crystal, space group, system, theory, remark, computed band gap [eV], measured
intermetallic TiCuAg, #194, -, HISS, -, 0.0, -
iron cobalt telluride FeCo5Te6, #148, -, HSE, -, 0.0, -
scandium yttrium aluminum nitride Sc2YAlN4, #156, -, HSE, -, 2.8, -
cubic zinc monosulfide, -, -, HSE, -, 3.4, "band gap 3.54 eV (zincblende, 300 K, direct)"
potassium lithium zinc telluride KLiZnTe2, #119, -, PBE0, -, 3.0, -
intermetallic Sr2Sn, #225, on the lattice of Sr2Ge, DD-RSH-CAM, -, 0.7, -
VN (vanadium(III) nitride), #189, on the lattice of TiN, HSE, -, 0.0, "unstrained VN (NaCl type, Fm-3m): band gap 0 eV (a metal, no gap)"
Au2HgSnS3Te, Cm, -, HSE, doubtful, 0.4, -
sodium tantalum bismuth oxide Na2TaBiO6, #146, at 4 GPa, HSEsol, -, 3.0, -
ordered MgSe0.5Te0.5, #166, -, MN12-L, -, 1.6, -
AgGaSO5, #15, -, AM05, -, 2.0, -
OsTeSe, #31, on the lattice of FeTeSe, evGW@r2SCAN, -, 0.9, -
ordered TiRh2Si0.5Ge0.5, #65, +0.75% biaxial strain in the (001) plane, HSE, -, 0.0, -
hexagonal vanadium disilicide, -, -, HSE12s, -, 0.0, "band gap 0 eV (a metal, no gap)"
BaO, P63/mmc, started as wurtzite, GGA-PBEsol, -, 2.2, "BaO (NaCl structure, Fm-3m): band gap 3.98 eV (2 K, direct, at X)"
ordered GaP0.8Sb0.2, #119, -, r2SCAN0, -, 2.3, -
MgZnO2, Cmmm, -0.75% biaxial strain in the (001) plane, SCAN, -, 2.5, "MgZnO2 (alloy, P63mc): band gap 4.5 eV (film)"
RbCdAs, P4/nmm, -, HSE, -, 0.9, -
Ga3InN3As, #156, -, HSE, -, 0.0, -
rubidium magnesium thallium fluoride RbMgTlF4, #107, +2.4% biaxial strain in the (001) plane, HSE, -, 5.5, -
lithium thallium chloride LiTlCl2, #63, -3% biaxial strain in the (010) plane, mBJ, -, 4.2, -
SnSi4Ge5, R3m, -, HSE, -, 0.4, -
cesium potassium palladium chloride CsKPdCl4, #47, "+3% biaxial strain in the (001) plane, other dimensions held", HSE, -, 3.3, -
intermetallic Sr2Ir3Ag, #166, -, HISS, -, 0.0, -
hafnium tin nitride Hf2SnN, #160, -, HSE12s, -, 0.0, -
cubic boron monoarsenide, -, -, DD-r2SCANH, -, 1.9, "band gap 1.82 eV (cubic (zinc blende), single crystal, 300 K, UV-visible absorption)"
theta-Al2O3, C2/m, "+2% biaxial strain in the (001) plane, other dimensions held", HSE, -, 6.2, "unstrained Al2O3 (θ, C2/m): band gap 7.4 eV"
intermetallic TaMo, #65, -, HSE, -, 0.0, -
Ba5Sb2OSe, P4/mmm, -, DD-RSH-CAM, -, 1.3, -
intermetallic Zr2Ag3, #129, -, r2SCAN+SOC, -, 0.0, -
NbOCl2Br, C2/m, at 4 GPa, DD-r2SCANH, -, 3.5, -
calcium magnesium thallium bromide CaMgTl2Br6, #148, -, HSE, -, 4.6, -